We ran HSE06+D3 on a two-dimensional crystal of AsS₂ (C2) (1 layer) and found that its calculated band gap is 3.23 eV. We ran HSE06 hybrid DFT on a (001) slab of InLaSc (P4/nmm) (7.8 Å film) and found that its calculated band gap is 0.00 eV. Measurements on TiSe2 (normal phase, 3 trilayers, P-3m1) find a band gap of 0.04 eV (few layers, film, 3 layers, 300 K, ARPES lineshape fitting). We ran HISS+SOC on a sheet of TiSe2 (R-3m) (1 layer) (remark: doubtful) and found that its calculated band gap is 0.21 eV. When a (100) slab of BaNi₂SbSn (P4/nmm) (9.0 Å film) is calculated with HSE06 hybrid DFT, the calculated band gap is 0.00 eV. When a (100)-cut slab of CaIn₂Pd₄ (about 8 Å thick (on the ordered crystal's own axes)) is calculated with HSE06 hybrid DFT, the calculated band gap is 0.00 eV. When a (110) slab of AuCuInTi (F-43m) (4.5 Å film) is calculated with HSE06 hybrid DFT, the calculated band gap is 0.00 eV. We ran HISS on a (100) slab of As₃Ga₄InP₂ (I-4m2) (8.0 Å film) and found that its calculated band gap is 1.92 eV. When a (110) slab of Ge₄MoW (P4/mmm) (7.0 Å film) is calculated with HSEsol, the calculated band gap is 0.00 eV.